Computed values

compound, symmetry, case, theory, result, lab value
In2GaAlN4, I-4, "Cd substituting for In (site 1 of 2), 25% Cd", r2SCAN meta-GGA, lattice constant a 4.757 Å; lattice constant c 9.295 Å; mean distance from the doped site to its 4 nearest neighbours 2.247 Å; change in volume per atom 0.760 %, -
TiV2MoO10, #75, -, r2SCAN meta-GGA, lattice constant a 6.589 Å; lattice constant c 4.128 Å, -
Si3Ge2Sn, #8, -, r2SCAN meta-GGA, lattice constant a 13.37 Å; lattice constant b 4.017 Å; lattice constant c 5.711 Å, -
Hf3ZrC2N2, #12, -, r2SCAN meta-GGA, lattice constant a 10.79 Å; lattice constant b 3.255 Å; lattice constant c 5.638 Å, -
Cs2LiCrI6, #164, "substitutional tellurium on the iodine site, 1 in 18", r2SCAN meta-GGA, lattice constant a 8.214 Å; lattice constant c 7.011 Å; mean distance from the doped site to its 2 nearest neighbours 2.810 Å; change in volume per atom 0.201 %, -
LiC2HO2, #2, -, DFT (PBEsol), lattice constant a 3.327 Å; lattice constant b 4.921 Å; lattice constant c 7.451 Å, "a = 3.339, b = 4.93, c = 7.474 Å (120 K, X-ray diffraction, on the paper's own axes)"
Pt2Al3, P-3m1, "Zn substituting for Pt, 1 in 18", r2SCAN meta-GGA, lattice constant a 4.226 Å; lattice constant c 5.167 Å; mean distance from the doped site to its 11 nearest neighbours 2.731 Å; change in volume per atom 0.273 %, -
Zr3FeSi3, #12, -, DFT (PBEsol), lattice constant a 9.853 Å; lattice constant b 3.831 Å; lattice constant c 12.79 Å, -
Na3LaCl6, #148, -, r2SCAN meta-GGA, lattice constant a 7.005 Å; lattice constant c 19.98 Å; density 2.467 g/cm³; mean distance to the nearest neighbour 2.752 Å; shortest distance between two atoms 2.739 Å, -
TiAu4, #87, "substitutional hafnium on the gold site, 4.17% Hf", r2SCAN meta-GGA, lattice constant a 6.531 Å; lattice constant c 4.018 Å; mean distance from the doped site to its 12 nearest neighbours 2.903 Å; change in volume per atom 1.089 %, -
Ga4NAs3, Amm2, "Zn substituting for Ga (next to 2 N), 1 in 16", r2SCAN meta-GGA, lattice constant a 3.803 Å; lattice constant b 7.659 Å; lattice constant c 10.75 Å; mean distance from the doped site to its 2 nearest neighbours 2.367 Å; change in volume per atom -0.265 %, -
Mo3N2, #166, "substitutional carbon on the nitrogen site, 1 in 14", r2SCAN meta-GGA, lattice constant a 2.853 Å; lattice constant c 23.91 Å; mean distance from the doped site to its 6 nearest neighbours 2.160 Å; change in volume per atom 0.288 %, -
8H-SiC, #186, -, HSE06 hybrid DFT, lattice constant a 3.072 Å; lattice constant c 20.09 Å, "a = 3.079, c = 20.147 Å (8H1 (ccch stacking))"
LiTiTe2, P-3m1, -, r2SCAN meta-GGA, lattice constant a 4.001 Å; lattice constant c 6.900 Å; density 5.382 g/cm³; mean distance to the nearest neighbour 2.858 Å; shortest distance between two atoms 2.833 Å, -
Sc3Si, #62, -, r2SCAN meta-GGA, lattice constant a 7.203 Å; lattice constant b 8.483 Å; lattice constant c 5.729 Å, -
Fe3Al, Fm-3m, "Zr substituting for Al, 1 in 8", r2SCAN meta-GGA, lattice constant a 5.836 Å; mean distance from the doped site to its 8 nearest neighbours 2.575 Å; change in volume per atom 2.632 %, -
Sc2Ir3Rh3B4, #10, -, DFT (PBEsol), lattice constant a 5.318 Å; lattice constant b 3.053 Å; lattice constant c 9.274 Å, -
Zr3Ti2Ir3, P63/mcm, "Fe substituting for Ir, 16.7% Fe", r2SCAN meta-GGA, lattice constant a 7.836 Å; lattice constant c 5.303 Å; mean distance from the doped site to its 11 nearest neighbours 2.783 Å; change in volume per atom -1.408 %, -
Co7Ni2Cu, P3m1, "Pd substituting for Ni (site 2 of 2), 12.5% Pd", r2SCAN meta-GGA, lattice constant a 2.482 Å; lattice constant c 20.37 Å; mean distance from the doped site to its 12 nearest neighbours 2.519 Å; change in volume per atom 1.260 %, -
Sn2Ge3Si7, #8, "substitutional arsenic on the germanium site (next to 2 Ge and 2 Si), 1 in 9", r2SCAN meta-GGA, lattice constant a 13.27 Å; lattice constant b 4.029 Å; lattice constant c 11.40 Å; mean distance from the doped site to its 4 nearest neighbours 2.481 Å; change in volume per atom 0.143 %, -
LaCu10In, #47, -, r2SCAN meta-GGA, lattice constant a 4.093 Å; lattice constant b 4.969 Å; lattice constant c 8.640 Å, -
TaMo3Se8, #187, "substitutional bromine on the selenium site (site 4 of 4), 1 in 24", r2SCAN+D3(BJ), lattice constant a 3.347 Å; lattice constant c 25.82 Å; mean distance from the doped site to its 3 nearest neighbours 2.631 Å; change in volume per atom 0.017 %, -
Rh3Ni2, #139, "substitutional gold on the rhodium site (next to 4 Ni and 8 Rh), 1 in 15", r2SCAN meta-GGA, lattice constant a 2.667 Å; lattice constant c 17.75 Å; mean distance from the doped site to its 12 nearest neighbours 2.688 Å; change in volume per atom 1.114 %, -
HfPd, Cmcm, "Zn substituting for Pd, 1 in 12", r2SCAN meta-GGA, lattice constant a 3.289 Å; lattice constant b 10.30 Å; lattice constant c 4.357 Å; mean distance from the doped site to its 9 nearest neighbours 2.819 Å; change in volume per atom -0.154 %, -
RuAl2, I4/mmm, "Pb substituting for Ru, 11.1% Pb", r2SCAN meta-GGA, lattice constant a 3.217 Å; lattice constant c 8.356 Å; mean distance from the doped site to its 14 nearest neighbours 2.917 Å; change in volume per atom 5.079 %, -
Zr5NbC5, #12, -, r2SCAN meta-GGA, lattice constant a 10.40 Å; lattice constant b 4.664 Å; lattice constant c 6.608 Å; density 6.649 g/cm³; mean distance to the nearest neighbour 2.275 Å; β of the conventional cell 108.4 °, -
Cd5Zn2STe6, #1, -, r2SCAN meta-GGA, lattice constant a 4.475 Å; lattice constant b 7.725 Å; lattice constant c 13.45 Å, -
ZrIrPdAl, #216, -, r2SCAN meta-GGA, lattice constant a 6.377 Å; density 10.68 g/cm³; mean distance to the nearest neighbour 2.761 Å; shortest distance between two atoms 2.761 Å, -
Ca5SbP2, #69, "substitutional bismuth on the phosphorus site, 1 in 8", r2SCAN meta-GGA, lattice constant a 11.36 Å; lattice constant b 11.32 Å; lattice constant c 13.81 Å; mean distance from the doped site to its 8 nearest neighbours 3.122 Å; change in volume per atom 2.583 %, -
MoRh6Ge, #123, -, r2SCAN meta-GGA, lattice constant a 3.824 Å; lattice constant c 7.651 Å; density 11.67 g/cm³; mean distance to the nearest neighbour 2.689 Å; mean distance from Ge to its 12 nearest neighbours 2.718 Å, -
SrRuAgP, #129, -, r2SCAN meta-GGA, lattice constant a 3.998 Å; lattice constant c 10.91 Å, -
BiAlB2O6, C2, "Zn substituting for Al, 1 in 4", DFT (PBEsol), lattice constant a 7.181 Å; lattice constant b 5.944 Å; lattice constant c 7.060 Å; mean distance from the doped site to its 4 nearest neighbours 1.878 Å; change in volume per atom 1.875 %, -